| crystal | space group | case | functional | remark | average volume per atom [Å3/atom] | measured |
|---|---|---|---|---|---|---|
| ordered CsCl₀.₅Br₀.₅ | No. 123 | - | PET-MAD-S 1.6 (machine-learned potential) | - | 45.8 | - |
| Ga2B4As3Sb3 | P3m1 | - | DFT-r2SCAN | - | 18.9 | - |
| low quartz (SiO₂) | - | +0.5% strain applied along the [0001] axis | PET-OMat-S+D3(BJ) (machine-learned potential) | - | 12.7 | unstrained SiO2 (P3221): volume 12.56 Å³/atom (diffraction) |
| MgScHf | No. 129 | - | DFT-r2SCAN | - | 22.9 | - |
| PtPdIn | No. 12 | - | DFT-PBEsol | - | 16.3 | - |
| vacancy-ordered double perovskite Cs₂PtCl₆ | - | external pressure of 3 GPa | TPSS | - | 26.9 | Cs2PtCl6 (Fm-3m) at ambient pressure: volume 29.35 Å³/atom (diffraction) |
| ordered Si₀.₅Ge₀.₅ | No. 156 | - | GFN1-xTB (tight binding) | - | 23.1 | - |
| monoclinic AgCNS | - | - | DFT (LDA) | doubtful: it relaxed to a cell whose proportions differ from the given one's by over 8% | 15.6 | volume 17.71 Å³/atom (diffraction) |
| La₂Pt₄ZnAg₃ | No. 21 | -1% (100) biaxial strain | DFT-PBEsol | - | 19.7 | - |
| Pt₂AgAu | No. 10 | +1% (001) biaxial strain | r²SCAN+SOC | - | 16.3 | - |
| SrB₂Se₄ | No. 66 | - | DFT-r2SCAN | - | 22.8 | - |
| MgPdGa | No. 187 | - | DFT-PBEsol | - | 16.2 | - |
| Y₂ScAu₃O₆ | No. 12 | - | DFT-PBEsol | - | 15.2 | - |
| InBN2 | P-4m2 | - | DFT-PBEsol | - | 9.9 | - |
| PtAuIn | No. 74 | - | PET-OMat-S (machine-learned potential) | - | 21.6 | - |
| Mg₂Cd₃SSe₄ | No. 44 | - | DFT-PBEsol | - | 26.6 | - |
| BiNbO₄ | No. 15 | - | DFT-r2SCAN | - | 13.2 | BiNbO4 (P-1): volume 13.55 Å³/atom (diffraction) |
| Sc2O2S | P-3m1 | - | DFT-r2SCAN | - | 13.6 | Sc2O2S (P63/mmc): volume 13.43 Å³/atom (diffraction) |
| LuGa₄N₅ | No. 87 | - | DFT-r2SCAN | - | 10.3 | - |
| Sr₂SnO₄ | No. 11 | - | r²SCAN+rVV10 | - | 17.5 | - |
| Cd₅Zn | No. 187 | - | DFT-r2SCAN | - | 20.5 | - |
| Rh₄Zn₃Al | No. 139 | - | DFT-r2SCAN | - | 13.2 | - |
| PtGeSi | No. 216 | - | DFT-PBEsol | - | 16.8 | - |
| BaSr2O3 | Cmcm | - | MACE-MPA-0 (machine-learned potential) | - | 19.0 | - |
| Zn₂SnSiSb₄ | No. 82 | - | DFT-HSE06 | - | 29.6 | - |
| Sc₂Ni₂Ge | No. 71 | +3% (010) biaxial strain | DFT-r2SCAN | - | 16.3 | - |
| PdAuIn₂ | No. 164 | - | HSE12 | - | 21.4 | - |
| Mg₂Hf₂AsP₃ | No. 6 | - | DFT-HSE06 | - | 19.1 | - |
| In₄NP₂As | No. 160 | external pressure of 6 GPa | DFT (LDA) | - | 21.4 | - |
| Na₂HgSnS₃Te | No. 8 | - | DFT-PBEsol | - | 27.0 | - |
| Hf₄TaW₃Si₄ | No. 121 | -2.25% (001) biaxial strain | MACE-MPA-0 (machine-learned potential) | - | 16.6 | - |
| RuCu2Al | F-43m | - | DFT-PBEsol | - | 12.5 | - |